Computed values

Ti2CrCN2 in P-3m1 (-2.25% biaxial strain in the (11-20) plane, other dimensions held) was studied in PBEsol, where its mean distance to the nearest neighbour equals 2.037 Å, its shortest distance from N to its first shell of neighbours equals 2.006 Å and its longest distance from N to its first shell of neighbours equals 2.089 Å.
Within PBE, VNbO4 in P-4m2 (remark: doubtful) is found to have a density of states within about 0.2 eV of the Fermi level of 0.236 states/eV per atom and a spin polarisation near the Fermi level of 82.18 %.
AuHgPb8 in C222 (+3% biaxial strain in the (010) plane) was studied in MACE-MPA-0 (machine-learned potential), where its volume equals 31.7 Å³ per atom.
Within PBEsol, InScO3 in R32 is found to have a mean electron mass of 0.35 electron masses.
An ultrathin sheet of SbNbC2 (+1.2% uniaxial strain in its plane, at right angles to a shortest lattice vector) was studied in PBE (remark: doubtful), where its ionization potential equals 5.86 eV.
AgHgAsS3 in Cc (+1% biaxial strain in the (001) plane, other dimensions held) was studied in mBJ, where its mean electron mass equals 0.55 electron masses.
Within PBE, CaHBO3 in P21/c is found to have a mean electron mass of 0.52 electron masses.
Ta6O13 in C2/m (+1.6% biaxial strain in the (001) plane) was studied in PBE, where its longest distance from Ta to its first shell of neighbours equals 2.183 Å and its strain normal to the (001) plane equals -0.776 %.
Within PET-MAD-S 1.6 (machine-learned potential), β-gallium sesquiselenide is found to have a volume of 25.4 Å³ per atom. In the lab, it shows a volume of 24.56 Å³/atom (diffraction).
InBPAs in Pmm2 was studied in PET-OMAD-S (machine-learned potential), where its volume equals 18.6 Å³ per atom.
Within HSE06@PBE, Cs2N2O3S3 in Pm is found to have a calculated band gap of 2.18 eV.
ordered Ge0.125Si0.875 in R3 (+2.25% shear strain between [1-100] and [0001]) was studied in PBEsol, where its mean distance to the nearest neighbour equals 2.353 Å, its shortest distance from Ge to its first shell of neighbours equals 2.405 Å and its longest distance from Ge to its first shell of neighbours equals 2.428 Å.
Within mBJ, GaAlBN3 in P3m1 (at 10 GPa) is found to have a mean electron mass of 0.44 electron masses.
ordered Hf0.5Zr0.5O2 in P21212 was studied in HSE06@PBE, where its calculated band gap equals 6.36 eV.
Within PET-OMat-S (machine-learned potential), ordered In0.5Al1.5O3 in Cm (-0.75% biaxial strain in the (100) plane) is found to have an energy relative to the unstrained cell of 1.054 meV/atom and a mean in-plane stress, positive in tension of -2.103 GPa.
A sheet of SnPtSe4 (+1% biaxial strain in its plane) was studied in HSE06@PBE, where its electron affinity equals 4.46 eV.
Within WC+SOC, Sb (elemental antimony) in Pm-3m is found to have a density of states within about 0.2 eV of the Fermi level of 0.482 states/eV per atom and a mean Fermi velocity of 15.48 10⁵ m/s.
GeSb2Se2Te2 in I-4m2 was studied in PET-OMAD-S (machine-learned potential), where its volume equals 27.3 Å³ per atom.
Ni3Zn3Pb2 in Pmm2 was studied in rSCAN, where its density of states within about 0.2 eV of the Fermi level equals 0.547 states/eV per atom.
Within optB88-vdW, CoPtNi in P3m1 (remark: doubtful: it includes the strain energy of another functional's geometry) is found to have an energy of formation of 0.05 eV per atom.
Within rigid-ion Morse (force field), SrTiO3 (strontium titanium trioxide) in Amm2 (remark: doubtful) is found to have a volume of 12.1 Å³ per atom. Experiment gives SrTiO3 (Pm-3m) a volume of 11.91 Å³/atom (diffraction).
Within LDA, YAl3O6 in R3 is found to have a volume of 9.3 Å³ per atom.
Within PBE, ordered Ge1.5Sn1.5N4 in P-6 (+2.4% biaxial strain in the (0001) plane, other dimensions held) is found to have a mean distance to the nearest neighbour of 1.934 Å, a shortest distance from Ge to its first shell of neighbours of 1.874 Å and a longest distance from Ge to its first shell of neighbours of 1.923 Å.
Sr2TiSnO6 in I4/m was studied in PBE, where its static permittivity equals 35.4.
Pb6S5Se in C2/m (at 2 GPa) was studied in PBEsol (remark: doubtful: the gap is so narrow that the bands may be crossed or inverted), where its calculated band gap equals 0.06 eV.
Within PBEsol, CsAlO2 in Fd-3m is found to have a bulk modulus of 98 GPa.
LaFeSi in P4/nmm (+0.5% uniaxial strain along [110]) was studied in PBE, where its density of states within about 0.2 eV of the Fermi level equals 0.942 states/eV per atom, its energy relative to the unstrained cell equals 0.219 meV/atom and its uniaxial stress, positive in tension equals 0.835 GPa.
Within PBE, Cu2GaAlO4 in P-3m1 (on the lattice of Cu2InAlO4) is found to have a mean distance to the nearest neighbour of 1.953 Å and a mean distance from the Ga site to its 6 nearest neighbours of 2.068 Å.
InPO4 (indium orthophosphate) in Pnma (+2.4% uniaxial strain along [010]) was studied in PBE0@PBE, where its calculated smallest direct gap equals 5.651 eV.
mohite (dicopper tin trisulfide) (+2% biaxial strain in the (001) plane) was studied in PET-OMat-S (machine-learned potential), where its volume equals 21.0 Å³ per atom. Experimentally, unstrained Cu2SnS3 (Cc) has a volume of 20.11 Å³/atom (diffraction).
Within GFN1-xTB (tight binding), ordered Sn0.125Si0.375Ge0.5 in Amm2 (-1.2% biaxial strain in the (010) plane) is found to have a calculated band gap of 0.00 eV.
Within PET-OMAD-S+D3(BJ) (machine-learned potential), Pb2AlNbO6 in P4/mmm (+1% biaxial strain in the (001) plane) is found to have an energy relative to the unstrained cell of 2.624 meV/atom and a mean in-plane stress, positive in tension of 3.450 GPa.